cubic TiCaO$_{3}$ by HSE06+D3 -> volume 11 Å³/atom [lab value: TiCaO3 (Pnma): volume 11.18 Å³/atom (298 K, diffraction)]
tetragonal Pb$_{2}$CsBr$_{5}$ by PBE+D3 -> volume 34 Å³/atom
defect chalcopyrite Ga$_{2}$HgS$_{4}$ (I$\bar{4}$) by PBE -> volume 24 Å³/atom [lab value: volume 22.21 Å³/atom (diffraction)]
pyrite-type OsTe$_{2}$ by rVV10 -> volume 24 Å³/atom [lab value: volume 21.81 Å³/atom (diffraction)]
GdCd$_{4}$O$_{10}$B$_{3}$ (Cm) by vdW-DF3-opt2 -> volume 12 Å³/atom [lab value: volume 12.04 Å³/atom (293 K, diffraction)]
Lu5Si3 (P63/mcm) by HSEsol -> volume 22 Å³/atom [lab value: volume 22.35 Å³/atom (diffraction)]
FeSi-type ReSi by r²SCAN0 -> volume 13 Å³/atom [lab value: volume 13.61 Å³/atom (diffraction)]
Nb$_{2}$CAs MAX phase by r2SCAN -> volume 14 Å³/atom
tetragonal InTlTe$_{2}$ by revTPSS -> volume 32 Å³/atom [lab value: volume 32.38 Å³/atom (diffraction)]
B2 PtSc by SCAN -> volume 17 Å³/atom [lab value: volume 17.45 Å³/atom (diffraction)]
In$_{2}$CdS$_{4}$ (Fd$\bar{3}$m) by rev-vdW-DF2 -> volume 23 Å³/atom [lab value: volume 22.48 Å³/atom (diffraction)]
ZrI$_{3}$ (Pmmn) by HSE06 -> volume 46 Å³/atom [lab value: ZrI3 (P63/mcm): volume 37.78 Å³/atom (diffraction)]